Calculated properties

| crystal | space group | system | functional | remark | result | experiment |
|---|---|---|---|---|---|---|
| InAlY2I8 | P-1 | - | HSE06 | - | theoretical VBM–CBM gap 1.44 eV | - |
| chalcopyrite AlAgTe2 | - | -0.8% uniaxial strain along [110] | r2SCAN+SOC | - | energy relative to the unstrained structure 0.293 meV per atom; σ (uniaxial, tension positive) -0.381 GPa | - |
| GaAgSe2O8 | C2/m | -2% biaxial strain in the (001) plane | PBEsol | - | minimum optical phonon frequency ω_min at the Γ point (imaginary modes negative) 37.62 1/cm | - |
| Hg2ZnAu6Pt3 | Cmm2 | -2% biaxial strain in the (100) plane | HSE06 | - | theoretical VBM–CBM gap 0.00 eV | - |
| AlCu | P6/mmm | - | optB86b-vdW | - | volume 15.1 A^3/atom | AlCu (C2/m): volume = 14.03 Å³/atom (diffraction) |
| Al6Sc2Y | P6/mmm | - | PBEsol | - | minimum optical phonon frequency ω_min at the Γ point (imaginary modes negative) 140.0 1/cm | - |
| SiSe2 | P-3m1 | - | r2SCAN+D3(BJ) | - | density ρ 4.791 g/cm³; mean distance to the closest neighbouring atom 2.459 Å; cell parameter a 3.478 Å; c lattice constant 6.156 Å; mean distance between the selenium site and the 3 closest atoms 2.459 Å | SiSe2 (phase not stated): density = 3.665 g/cm³ |
| Al2Zn3S5Se | R3 | -1.5% biaxial strain in the (0001) plane | r2SCAN+D3(BJ) | - | mean clamped-ion dielectric constant 5.128; long-wavelength index of refraction (isotropic average) 2.264; birefringence Δn (ne − no) 0.029 | - |
| Ga2Al2N3P | Cmm2 | - | M06-2X | - | theoretical direct band gap 3.639 eV | - |
| CdSbO2F | P21/m | +0.5% biaxial strain in the (100) plane | SevenNet-l3i5+D3(BJ) (machine-learned potential) | without LO-TO splitting | highest optical phonon frequency at Γ 634 1/cm | - |
| Ga7P3AsSb3 | R3m | - | MS0 | doubtful: it includes the strain energy of another functional's geometry | E_f -0.23 eV per atom | - |
| Fe5Ga | Cmmm | -0.8% biaxial strain in the (001) plane | r2SCAN | - | volume 12.1 A^3/atom | - |
| Ba2O | P4/nmm | - | HSE06 | without LO-TO splitting | highest optical phonon frequency at Γ 332 1/cm | - |
| α-Ti | P63/mmc | +1.2% biaxial strain in the (10-10) plane | EAM (force field) | without LO-TO splitting | highest optical phonon frequency at Γ 304 1/cm | - |
| CuPdHfGe2 | I-4m2 | - | N12 | - | density of states within about 0.2 eV of the Fermi energy 0.269 states/eV per atom | - |
| LiN3 | R-3m | - | DD-PBE0 | - | theoretical VBM–CBM gap 6.79 eV | - |
| TlCd2AgSe4 | I-42m | - | vdW-DF-cx | doubtful: it includes the strain energy of another functional's geometry | E_f -0.30 eV per atom | - |
| Al3AgMg3Ge2 | P-62m | - | PET-MAD-S 1.6 (machine-learned potential) | - | minimum optical phonon frequency ω_min at the Γ point (imaginary modes negative) 92.99 1/cm | - |
| In5Ga2P7 | Imm2 | - | HSE06 | - | E_f -0.37 eV per atom | - |
| Al5InAs3Sb3 | P3m1 | - | HSE06 | - | theoretical direct band gap 1.044 eV | - |
| VMo3S2Se6 | P3m1 | - | r2SCAN+D3(BJ) | - | minimum optical phonon frequency ω_min at the Γ point (imaginary modes negative) 18.12 1/cm | - |
| Cd2Mg2SeS3 | C2 | - | HSE06 | - | volume 24.9 A^3/atom | - |
| TiSi3O8 | P2/m | - | r2SCAN | without LO-TO splitting | highest optical phonon frequency at Γ 953 1/cm | - |
| MgIr3 | Cmmm | - | PET-MAD-S 1.6 (machine-learned potential) | - | E_f -0.21 eV per atom | - |
| HfNH | F-43m | - | rev-vdW-DF2 | - | minimum optical phonon frequency ω_min at the Γ point (imaginary modes negative) 341.9 1/cm | - |
| LiNaTe | P-62m | - | PBEsol | - | theoretical direct band gap 2.213 eV | - |
| TeSeO4 | Pmc21 | - | SCAN+rVV10 | - | hole effective mass (harmonic mean over directions) 1.933 mₑ | - |
| Ga5In3Se5S3 | P3m1 | - | HSE06+D3(BJ) | - | volume 24.2 A^3/atom | - |
| alpha-Ta2C | - | +0.8% biaxial strain in the (11-20) plane | r2SCAN+SOC | doubtful | average electron speed at the Fermi level 3.720 10⁵ m/s | - |
| Pb2Sn2CdTe5 | P3m1 | - | BLYP | - | minimum optical phonon frequency ω_min at the Γ point (imaginary modes negative) 12.66 1/cm | - |
| Zr3Te | Pm-3m | - | MS0 | - | E_f -0.43 eV per atom | - |
| InAg2 | Cmcm | - | r2SCAN | doubtful: the k-mesh, or the interpolation on it, may be too coarse | minimum optical phonon frequency ω_min at the Γ point (imaginary modes negative) 62.37 1/cm | - |